Calculated properties

- SnSiO4 (Cmmm, orthorhombic), ε_biax = +3% in the (001) plane, all other strains zero: PBE+D3 lowest zone-center optical phonon frequency (negative if imaginary) 143.9 cm⁻¹
- rutile TiO2 (P42/mnm), +0.75% biaxial strain in the (001) plane: SevenNet-l3i5 (machine-learned potential) lowest zone-center optical phonon frequency (negative if imaginary) -134.0 cm⁻¹
- Hg5Se4Te (I-4m2): MACE-MPA-0 (machine-learned potential) lowest zone-center optical phonon frequency (negative if imaginary) 20.53 cm⁻¹
- Al2InN3 (P-3m1, trigonal): PBE lowest zone-center optical phonon frequency (negative if imaginary) 148.4 cm⁻¹, average high-frequency dielectric constant 6.741, isotropically averaged refractive index n(λ → ∞) 2.596, birefringence (ne − no) 0.115
- MgScAlO4 (R3m, rhombohedral), +0.5% (0001) biaxial strain: PBE lowest zone-center optical phonon frequency (negative if imaginary) 139.7 cm⁻¹, average high-frequency dielectric constant 3.664, isotropically averaged refractive index n(λ → ∞) 1.914, birefringence (ne − no) -0.116; vs lab value: unstrained MgScAlO4 (YbFe2O4 type, R-3m): refractive index = 1.7573 (single crystal, at 900 nm, along c, variable angle spectroscopic ellipsometry)
- InGaP2 (R3m, rhombohedral), at the lattice parameters of InGaAs2: PBEsol lowest zone-center optical phonon frequency (negative if imaginary) 68.73 cm⁻¹
- CdHg2Zn3Se6 (Cm, monoclinic): SevenNet-l3i5+D3(BJ) (machine-learned potential) lowest zone-center optical phonon frequency (negative if imaginary) 15.94 cm⁻¹
- scandium(III) fluoride (R-3c, rhombohedral): PBEsol lowest zone-center optical phonon frequency (negative if imaginary) 25.00 cm⁻¹, average high-frequency dielectric constant 2.258, isotropically averaged refractive index n(λ → ∞) 1.502, birefringence (ne − no) 0.001; vs lab value: ScF3 (Pm-3m): refractive index = 1.401 (at 589 nm, only one index listed)